{"formula": "IrRh2In3", "case": "(010) film, about 13 Å thick ({110} on the underlying cubic axes), with Zn for the outermost In", "xc": "SG4", "vacuum work function [eV]": 4.7}
{"formula": "paramelaconite (Cu₄O₃)", "case": "W_{Cu} defect (4-fold site), 1 in every 16 substituted", "xc": "PBEsol", "remark": "doubtful: it relaxed to a cell whose proportions differ from the given one's by over 8%", "substitution energy E_sub [eV]": -0.7}
{"formula": "Lu₂CCl₂", "sg": "R3̄m", "xc": "HSE06+D3", "average electron effective mass [m_e]": 0.51}
{"formula": "Al₄Ga₃InSe₈", "sg": "P3m1", "case": "Pb_{Ga} defect (site 3 of 3), 1 in every 9 substituted", "xc": "LDA", "remark": "doubtful", "total spin moment per cell [Bohr magnetons]": 0.246, "maximum local spin moment [Bohr magnetons]": 0.040}
{"formula": "ZnMg₁₄Si", "sg": "P6̄m2", "case": "neutral V_{Mg} defect (next to 10 Mg, 1 Si and 1 Zn), supercell of 32 atoms", "xc": "TASK", "near-Fermi-level density of states (DOS, window half-width ≈ 0.4 eV) [states/eV per atom]": 0.308}
{"formula": "Al₄GaInAs₆", "sg": "Pm", "case": "neutral Ga_{As} defect (site 5 of 6), supercell of 24 atoms", "xc": "r2SCAN+D4", "calculated E_LUMO − E_HOMO [eV]": 0.000}
{"formula": "Sr2Au4ZnSi3", "sg": "P-4m2", "xc": "LDA", "near-Fermi-level density of states (DOS, window half-width ≈ 0.4 eV) [states/eV per atom]": 0.392}
{"formula": "Al₂CuPd₆(001)", "sg": "Fmmm", "case": "film thickness 18.2 Å", "xc": "MS-B86bl", "remark": "doubtful: it includes the strain energy of another functional's geometry", "surface energy γ [J/m^2]": 1.6}
{"formula": "MnGe", "sg": "P6/mmm", "case": "(10-10) surface, 11.6 Å film", "xc": "r2SCAN", "calculated band-gap energy [eV]": 0.0, "measured": "bulk MnGe (P213): band gap = 0 eV (a metal, no gap)"}
{"formula": "Mg₂GeSiO₆", "sg": "P2₁/c", "xc": "r2SCAN+rVV10", "average electron effective mass [m_e]": 0.48}
{"formula": "RhFe₂Cr", "sg": "I4/mmm", "xc": "PBEsol", "remark": "doubtful", "formation energy from the elements [eV per atom]": 0.0}
{"formula": "Al₄RhLa₂Ge₂", "sg": "C2/m", "case": "neutral Hᵢ defect, relative to the pure elements, supercell of 36 atoms", "xc": "r2SCAN+SOC", "remark": "doubtful: it includes the strain energy of another functional's geometry", "formation energy E_f [eV]": -0.7}
{"formula": "PtTe₅", "sg": "Cmmm", "xc": "MS-B86bl", "near-Fermi-level density of states (DOS, window half-width ≈ 0.2 eV) [states/eV per atom]": 0.262}
{"formula": "PbFeO₃", "sg": "R3̄", "xc": "r2SCAN+rVV10", "V/N [Å^3/atom]": 14}
{"formula": "ordered In₀.₆₂₅Al₀.₃₇₅Sb", "sg": "Cm", "case": "neutral V_{In} defect (site 1 of 5), supercell of 48 atoms", "xc": "PBEsol", "remark": "doubtful: the moment doesn't fit the electron count, so bands are partly filled on this k-mesh", "total spin moment per cell [Bohr magnetons]": 0.693, "maximum local spin moment [Bohr magnetons]": 0.064}
{"formula": "Al₂Se₂Te", "sg": "I4₁md", "case": "I_{Te} defect, 1 in every 8 substituted", "xc": "LDA", "total spin moment per cell [Bohr magnetons]": 0.999, "maximum local spin moment [Bohr magnetons]": 0.315}
{"formula": "AlPtMo₅Ti", "sg": "Pmm2", "xc": "r2SCAN+SOC", "near-Fermi-level density of states (DOS, window half-width ≈ 0.4 eV) [states/eV per atom]": 0.907}
{"formula": "Ba3W2O9", "sg": "R-3c", "case": "Ir substituting for W, 1 in 4", "xc": "r2SCAN", "a-axis length [Å]": 10.13, "length of lattice vector c [Å]": 14.01, "mean distance between the dopant and its 3 nearest neighbours [Å]": 1.865, "ΔV/V (per-atom volumes) [%]": -0.404}
{"formula": "BaAu6Ge", "sg": "R-3m", "xc": "TM", "remark": "doubtful: it includes the strain energy of another functional's geometry", "formation energy from the elements [eV per atom]": -0.2}
{"formula": "rock-salt ThC", "sg": "Fm-3m", "case": "B substituting for C, 1 in 16", "xc": "optPBE-vdW", "substitution energy E_sub [eV]": 1.1}
{"formula": "AgAuHf", "sg": "P4/nmm", "case": "Ni_{Au} defect, 1 in every 8 substituted", "xc": "LDA", "remark": "doubtful: it includes the strain energy of another functional's geometry", "substitution energy E_sub [eV]": 0.7}
{"formula": "Y₈S₇", "sg": "I4/mmm", "case": "neutral V_{Y} defect (site 1 of 3), supercell size: 30 atoms, chemical potential limit: S-rich", "xc": "r2SCAN", "remark": "doubtful", "formation energy E_f [eV]": -2.9}
{"formula": "BiNiAsO₅", "sg": "P1̄", "case": "neutral V_{Bi} defect, supercell of 32 atoms", "xc": "PBEsol", "remark": "doubtful: the moment doesn't fit the electron count, so bands are partly filled on this k-mesh", "total spin moment per cell [Bohr magnetons]": 5.593, "maximum local spin moment [Bohr magnetons]": 1.488}
{"formula": "PdAg4Sn", "sg": "C2/m", "case": "(010) surface, 8.5 Å film", "xc": "MACE-MPA-0 (machine-learned potential)", "surface energy γ [J/m^2]": 0.8}
{"formula": "Al₅Ga₂Sb₇", "sg": "R3m", "xc": "PBEsol", "formation energy from the elements [eV per atom]": -0.1}
{"formula": "TaSiC₂", "sg": "Cm", "case": "Ge_{C} defect (site 5 of 8), 1 in every 24 substituted", "xc": "r2SCAN", "substitution energy E_sub [eV]": 3.3}
{"formula": "Cd₅Mg₂Se₂Te₅", "sg": "Cm", "case": "neutral Se_{Cd} defect (site 4 of 5), relative to the pure elements, supercell of 42 atoms", "xc": "r2SCAN", "formation energy E_f [eV]": 2.4}
{"formula": "TaNbN", "sg": "P21/m", "case": "(010) surface, 7.7 Å film", "xc": "PBEsol", "near-Fermi-level density of states (DOS, window half-width ≈ 0.2 eV) [states/eV per atom]": 0.628}
{"formula": "Ga₄CuAu₃Sr₂", "sg": "C222", "case": "neutral Nᵢ defect, relative to the pure elements, supercell of 30 atoms", "xc": "vdW-DF2", "remark": "doubtful: it includes the strain energy of another functional's geometry", "formation energy E_f [eV]": 0.8}
{"formula": "ZnCdSb2Te4Cl2", "sg": "C2/m", "xc": "r2SCAN", "formation energy from the elements [eV per atom]": -0.5}
{"formula": "Ba4P2S", "sg": "I41/amd", "case": "Sb substituting for P, 1 in 8", "xc": "r2SCAN", "a-axis length [Å]": 9.517, "length of lattice vector c [Å]": 13.39, "mean distance between the dopant and its 6 nearest neighbours [Å]": 3.388, "ΔV/V (per-atom volumes) [%]": 1.980}
{"formula": "Cd₃SeTe₂", "sg": "P4̄m2", "xc": "HSE06", "calculated maximum gap around the Fermi energy [eV]": 1.343, "calculated E_LUMO − E_HOMO [eV]": 1.343}